DFT results

With r²SCAN, we obtain for Hf2IrPtCu2Al2 (P-4m2) a mean atomic volume of 15.4 Å³/atom. Calculations on barium zincate (Cmcm, No. 63) with r²SCAN yield an average lattice thermal conductivity at room temperature of 5.073 W/mK and a directionally averaged lattice thermal conductivity at room temperature without isotope scattering of 5.105 W/mK. With r²SCAN, we obtain for PtZr2S3Se3 (P3m1, No. 156) (remark: doubtful: it includes the strain energy of another functional's geometry) a ΔE_f of -1.27 eV atom⁻¹. Calculations on Al3P2As (Pmm2) with GFN1-xTB (tight binding) yield a K_0 of 70 GPa. Calculations on Cd4SSe2Te (Pmm2) with r2SCAN0 yield a calculated bandgap of 2.30 eV. Calculations on NaLiZnS2 (P3m1) with evGW0@r2SCAN yield a calculated bandgap of 4.00 eV. Measurements on NaLiZnS2 (alloy, P-3m1) find a band gap of 3.41 eV (UV-Vis transmission). Calculations on WAu6Sn (P4/mmm, No. 123) with PET-OMat-S (machine-learned potential) yield a C44 of 18.35 GPa, a Poisson's ratio (Hill) of 0.454, a longitudinal wave velocity of the polycrystalline aggregate of 2.910 km s⁻¹, a polycrystalline transverse sound velocity of 0.843 km s⁻¹ and a Debye temperature from elastic wave velocities of 108.2 K. Calculations on Cd2Zn2S3Te (P3m1) with PBEsol+U yield a mean atomic volume of 23.5 Å³/atom.